First-principles data

monoclinic NiPt5Co4 in P2/m was studied in DFT (PBEsol), where its lattice constant a equals 4.513 angstrom, its b-axis lattice constant equals 2.658 angstrom, its unit-cell parameter c equals 10.82 angstrom, its density equals 16.34 g/cm³, its mean nearest-neighbor separation equals 2.596 angstrom and its angle β between the conventional lattice vectors a and c equals 96.19 deg.
monoclinic HfBa2Se4 in P21/m was studied in HSE06 hybrid DFT, where its lattice constant a equals 7.468 angstrom, its b-axis lattice constant equals 7.301 angstrom, its unit-cell parameter c equals 9.165 angstrom, its density equals 5.391 g/cm³, its mean nearest-neighbor separation equals 2.712 angstrom and its angle β between the conventional lattice vectors a and c equals 108.6 deg.
SnSi4C3Ge2 in Imm2 (+0.5% biaxial strain in the (100) plane) was studied in r2SCAN+rVV10, where its lattice constant a equals 3.110 angstrom, its b-axis lattice constant equals 3.242 angstrom, its unit-cell parameter c equals 31.95 angstrom, its density equals 4.251 g/cm³, its mean nearest-neighbor separation equals 2.028 angstrom and its minimum first-shell distance around Si equals 1.803 angstrom.
hexagonal SnNaSb in P63mc was studied in r2SCAN meta-GGA, where its lattice constant a equals 4.314 angstrom, its unit-cell parameter c equals 11.84 angstrom, its density equals 4.586 g/cm³ and its mean nearest-neighbor separation equals 3.030 angstrom.
cubic Zr4BN3 in Pm-3m (under an applied pressure of 2 GPa) was studied in r2SCAN meta-GGA, where its lattice constant a equals 4.643 angstrom, its density equals 6.930 g/cm³, its mean nearest-neighbor separation equals 2.322 angstrom, its minimum first-shell distance around N equals 2.322 angstrom, its longest N bond length in the first coordination shell equals 2.322 angstrom and its dilatation ΔV/V equals -0.835 %.
Within HSE06+D3, triclinic C22H24S2 in P-1 (under an applied pressure of 3 GPa) is found to have a lattice constant a of 4.195 angstrom, a b-axis lattice constant of 7.565 angstrom, a unit-cell parameter c of 12.08 angstrom, a density of 1.537 g/cm³, a mean nearest-neighbor separation of 1.163 angstrom and a minimum first-shell distance around S of 1.714 angstrom.
2H-CuYO2 (-3% equibiaxial strain in (0001)) was studied in HSE06 hybrid DFT, where its lattice constant a equals 3.417 angstrom, its unit-cell parameter c equals 11.62 angstrom, its density equals 5.216 g/cm³, its mean nearest-neighbor separation equals 1.933 angstrom, its minimum first-shell distance around Cu equals 1.829 angstrom and its longest Cu bond length in the first coordination shell equals 1.829 angstrom. In the lab, unstrained CuYO2 (P63/mmc) shows a = 3.522, c = 11.42 Å (powder).
Within r2SCAN meta-GGA, YRu3AlSn in P63/mmc is found to have a lattice constant a of 5.582 angstrom, a unit-cell parameter c of 8.073 angstrom, a density of 8.198 g/cm³, a mean nearest-neighbor separation of 2.689 angstrom, a minimum first-shell distance around Y of 3.223 angstrom and a longest Y bond length in the first coordination shell of 3.444 angstrom.
Within r2SCAN meta-GGA, low-temperature monoclinic BaBiO3 in P21/c (+1% biaxial strain in the (001) plane) is found to have a lattice constant a of 6.264 angstrom, a b-axis lattice constant of 6.224 angstrom, a unit-cell parameter c of 10.65 angstrom, a density of 7.778 g/cm³, a mean nearest-neighbor separation of 2.269 angstrom and a minimum first-shell distance around Bi of 2.126 angstrom. In the lab, unstrained BaBiO3 (orthorhombic) shows a density of 7.88 g/cm³.
monoclinic La8P4Se2S in C2/m (uniaxially strained by -1.6% along [010]) was studied in r2SCAN meta-GGA, where its lattice constant a equals 12.07 angstrom, its b-axis lattice constant equals 11.88 angstrom, its unit-cell parameter c equals 8.548 angstrom, its density equals 5.452 g/cm³, its mean nearest-neighbor separation equals 2.956 angstrom and its minimum first-shell distance around La equals 2.934 angstrom.
rhombohedral zirconium ditelluride (ZrTe2) in R-3m was studied in r2SCAN+D3(BJ), where its lattice constant a equals 3.986 angstrom, its unit-cell parameter c equals 20.91 angstrom, its density equals 6.000 g/cm³, its mean nearest-neighbor separation equals 2.904 angstrom and its closest interatomic contact involving zirconium equals 2.904 angstrom. Experiment gives ZrTe2 (P-3m1) a density of 6.38 g/cm³.
orthorhombic Ga2InPdLa in Imm2 (+1.5% equibiaxial strain in (100)) was studied in r2SCAN meta-GGA, where its lattice constant a equals 4.322 angstrom, its b-axis lattice constant equals 4.553 angstrom, its unit-cell parameter c equals 11.19 angstrom, its density equals 7.533 g/cm³, its mean nearest-neighbor separation equals 2.683 angstrom and its minimum first-shell distance around In equals 2.661 angstrom.
monoclinic silver antimony sulfide in C2/c (-1.2% equibiaxial strain in (100)) was studied in r2SCAN meta-GGA, where its lattice constant a equals 12.93 angstrom, its b-axis lattice constant equals 4.559 angstrom, its unit-cell parameter c equals 13.10 angstrom, its density equals 5.107 g/cm³, its mean nearest-neighbor separation equals 2.456 angstrom and its minimum first-shell distance around S equals 2.387 angstrom. In the lab, AgSbS2 (C2/c) shows a = 12.859, c = 13.227 Å (295 K, powder XRD, on the paper's own axes). In the lab, unstrained AgSbS2 (miargyrite, C2/c) shows a density of 5.25 g/cm³ (specific gravity of mineral).
triclinic C4H12F4O2Se2Sn2 in P-1 was studied in r2SCAN+D3(BJ), where its lattice constant a equals 5.691 angstrom, its b-axis lattice constant equals 7.559 angstrom, its unit-cell parameter c equals 7.849 angstrom, its density equals 3.058 g/cm³, its mean nearest-neighbor separation equals 1.408 angstrom and its minimum first-shell distance around O equals 1.715 angstrom.
monoclinic Zn3Cd3SeTe5 in P2/m (under an applied pressure of 4.5 GPa) was studied in r2SCAN meta-GGA, where its lattice constant a equals 7.034 angstrom, its b-axis lattice constant equals 4.033 angstrom, its unit-cell parameter c equals 9.945 angstrom, its density equals 7.360 g/cm³, its mean nearest-neighbor separation equals 2.775 angstrom and its minimum first-shell distance around Zn equals 2.718 angstrom.
Within r2SCAN meta-GGA, orthorhombic AgCuPt2Mn4 in C222 is found to have a lattice constant a of 5.385 angstrom, a b-axis lattice constant of 8.045 angstrom, a unit-cell parameter c of 5.392 angstrom, a density of 11.11 g/cm³ and a mean nearest-neighbor separation of 2.662 angstrom.
Within r2SCAN meta-GGA, hexagonal Co7Rh in P-6m2 (+1.2% equibiaxial strain in (11-20)) is found to have a lattice constant a of 5.072 angstrom, a unit-cell parameter c of 4.109 angstrom, a density of 9.464 g/cm³, a mean nearest-neighbor separation of 2.474 angstrom, a minimum first-shell distance around Rh of 2.491 angstrom and a longest Rh bond length in the first coordination shell of 2.545 angstrom.
cubic InCu4Ca in F-43m was studied in r2SCAN meta-GGA, where its lattice constant a equals 7.196 angstrom, its density equals 7.291 g/cm³, its mean nearest-neighbor separation equals 2.681 angstrom, its minimum first-shell distance around In equals 2.982 angstrom and its longest In bond length in the first coordination shell equals 3.116 angstrom.
Within r2SCAN meta-GGA, tetragonal lead orthogermanate (Pb2GeO4) in I4/mmm is found to have a lattice constant a of 3.859 angstrom, a unit-cell parameter c of 12.82 angstrom, a density of 9.585 g/cm³ and a mean nearest-neighbor separation of 2.119 angstrom.
tetragonal CuAgPS4 in I-4 was studied in DFT (PBEsol), where its lattice constant a equals 5.827 angstrom, its unit-cell parameter c equals 8.631 angstrom, its density equals 3.747 g/cm³ and its mean nearest-neighbor separation equals 2.147 angstrom.
Within DFT (PBEsol), tetragonal zinc titanium nitride (ZnTiN2) in I-42d is found to have a lattice constant a of 4.553 angstrom, a unit-cell parameter c of 9.106 angstrom, a density of 4.971 g/cm³ and a mean nearest-neighbor separation of 1.944 angstrom.
Within r2SCAN meta-GGA, orthorhombic Nb2CaKO6 in Cmmm is found to have a lattice constant a of 7.916 angstrom, a b-axis lattice constant of 8.006 angstrom, a unit-cell parameter c of 3.998 angstrom, a density of 4.731 g/cm³, a mean nearest-neighbor separation of 2.132 angstrom and a minimum first-shell distance around Ca of 2.611 angstrom.
TaCu5 in P4/mmm was studied in r2SCAN meta-GGA, where its lattice constant a equals 2.732 angstrom, its unit-cell parameter c equals 10.16 angstrom, its density equals 10.92 g/cm³, its mean nearest-neighbor separation equals 2.525 angstrom and its closest interatomic contact involving copper equals 2.480 angstrom.
Within HSE06 hybrid DFT, chalcopyrite copper aluminum ditelluride (+3% equibiaxial strain in (001)) is found to have a lattice constant a of 6.253 angstrom, a unit-cell parameter c of 11.61 angstrom, a density of 5.057 g/cm³, a mean nearest-neighbor separation of 2.643 angstrom, a minimum first-shell distance around Al of 2.649 angstrom and a longest Al bond length in the first coordination shell of 2.649 angstrom. Measurements on unstrained CuAlTe2 (chalcopyrite, I-42d) find a = 5.976, c = 11.8 Å (298 K) and a density of 5.5 g/cm³.
orthorhombic CoTaSc2 in Imm2 (+1% equibiaxial strain in (010)) was studied in r2SCAN meta-GGA, where its lattice constant a equals 3.247 angstrom, its b-axis lattice constant equals 4.715 angstrom, its unit-cell parameter c equals 9.636 angstrom, its density equals 7.424 g/cm³, its mean nearest-neighbor separation equals 2.615 angstrom and its minimum first-shell distance around Co equals 2.439 angstrom.
monoclinic V2PtS6 in C2/m (under an applied pressure of 6 GPa) was studied in r2SCAN+D3(BJ), where its lattice constant a equals 11.03 angstrom, its b-axis lattice constant equals 3.006 angstrom, its unit-cell parameter c equals 9.306 angstrom, its density equals 5.720 g/cm³, its mean nearest-neighbor separation equals 2.324 angstrom and its minimum first-shell distance around V equals 2.331 angstrom.
orthorhombic AlIn5As4Sb2 in Pmm2 was studied in r2SCAN meta-GGA, where its lattice constant a equals 4.370 angstrom, its b-axis lattice constant equals 13.16 angstrom, its unit-cell parameter c equals 6.181 angstrom, its density equals 5.347 g/cm³, its mean nearest-neighbor separation equals 2.631 angstrom and its minimum first-shell distance around Al equals 2.535 angstrom.
Within DFT (PBEsol), tetragonal PtCo8 in I4/mmm (uniaxially strained by +1% along [110]) is found to have a lattice constant a of 7.508 angstrom, a unit-cell parameter c of 3.514 angstrom, a density of 11.18 g/cm³, a mean nearest-neighbor separation of 2.417 angstrom, a minimum first-shell distance around Pt of 2.539 angstrom and a longest Pt bond length in the first coordination shell of 2.553 angstrom.
monoclinic Bi6Sn3Ce2La in C2/m was studied in r2SCAN meta-GGA, where its lattice constant a equals 11.72 angstrom, its b-axis lattice constant equals 7.097 angstrom, its unit-cell parameter c equals 8.454 angstrom, its density equals 9.604 g/cm³, its mean nearest-neighbor separation equals 3.362 angstrom and its angle β between the conventional lattice vectors a and c equals 94.04 deg.
Within r2SCAN+D3(BJ), triclinic C16H14IN3S2 in P1 (under an applied pressure of 3 GPa) is found to have a lattice constant a of 3.720 angstrom, a b-axis lattice constant of 7.486 angstrom, a unit-cell parameter c of 12.54 angstrom, a density of 2.122 g/cm³, a mean nearest-neighbor separation of 1.215 angstrom and a minimum first-shell distance around H of 1.073 angstrom.
orthorhombic CuAu3 in Pmmn was studied in r2SCAN meta-GGA, where its lattice constant a equals 4.692 angstrom, its b-axis lattice constant equals 5.593 angstrom, its unit-cell parameter c equals 4.932 angstrom, its density equals 16.79 g/cm³, its mean nearest-neighbor separation equals 2.786 angstrom and its minimum first-shell distance around Cu equals 2.797 angstrom.
cubic AgW2Ta in Fm-3m was studied in r2SCAN meta-GGA, where its lattice constant a equals 6.442 angstrom, its density equals 16.31 g/cm³ and its mean nearest-neighbor separation equals 2.789 angstrom.